Computed values

- Sn2Si3Ge5 [R3m], +0.75% shear strain between [0001] and [1-100]: DFT (r2SCAN) mean distance to the nearest neighbour 2.443 Å, shortest distance from Ge to its first shell of neighbours 2.386 Å, longest distance from Ge to its first shell of neighbours 2.650 Å
- AuNiSn [P4/nmm], using the CuNiSn cell parameters: hybrid DFT (HSE06) density of states within about 0.2 eV of the Fermi level 0.360 states/eV per atom
- Cl2F4ScTl [C2/m]: DFT (r2SCAN) (remark: doubtful) hole mass (harmonic mean over directions) 1.251 m_e
- C4CrNb3 [Pm-3m], -2% (001) biaxial strain: r2SCAN+SOC density of states within about 0.2 eV of the Fermi level 0.299 states/eV per atom, largest spin moment on one atom 2.437 μB, largest orbital moment on one atom, in size 0.011 μB
- O4SnSr2 [Cmce]: r2SCAN+D3(BJ)-ATM mean electronic relative permittivity 3.633, long-wavelength refractive index (mean over directions) 1.906
- HK3S [Pm-3m]: DFT (PBEsol) hole mass (harmonic mean over directions) 1.210 m_e, shear modulus (Hill average) 13.98 GPa, Young's modulus (Hill average) 33.68 GPa, elastic constant C11 47.82 GPa, elastic constant C12 4.61 GPa
- O4Si3 [P21/c]: r2SCAN+rVV10 (remark: without LO-TO splitting) highest zone-center phonon 937 cm⁻¹
- Al2CNOSc [R-3m]: DFT (r2SCAN) (remark: without LO-TO splitting) highest zone-center phonon 772 cm⁻¹
- CuAg3Si2Se6 [P1], at 1 GPa: hybrid DFT (HSE06) lowest optical phonon at the zone centre (negative if imaginary) 28.32 cm⁻¹
- AuPtW [P4/nmm]: DFT (PBEsol) volume 15.9 Å³ per atom
- ZnO [R3m], +3% uniaxial strain along [0001]: DFT (PBEsol) volume 11.9 Å³ per atom; vs measured: unstrained ZnO (P63mc): volume = 11.80 Å³/atom (diffraction)
- HgPb4S3Se2 [I4mm]: MACE-MPA-0 (machine-learned potential) formation energy -0.45 eV per atom
- tetragonal FeSi2, -2.4% (001) biaxial strain: SG4 computed band gap 0.00 eV; vs measured: unstrained FeSi2 (beta (orthorhombic), Cmce): band gap = 0.81 eV (single crystal, 70 K, optical transmission)
- NbSi8W3 [P4/mmm]: optB88-vdW density of states within about 0.4 eV of the Fermi level 0.196 states/eV per atom
- N2SnZn [R3m]: MS2 (remark: doubtful: it includes the strain energy of another functional's geometry) formation energy 0.13 eV per atom
- BiK2S4Y [P2/m], +2.25% uniaxial deformation along [100]: HISS+SOC computed smallest direct gap 2.614 eV, energy relative to the unstrained cell 3.280 meV/atom, uniaxial stress, positive in tension 1.784 GPa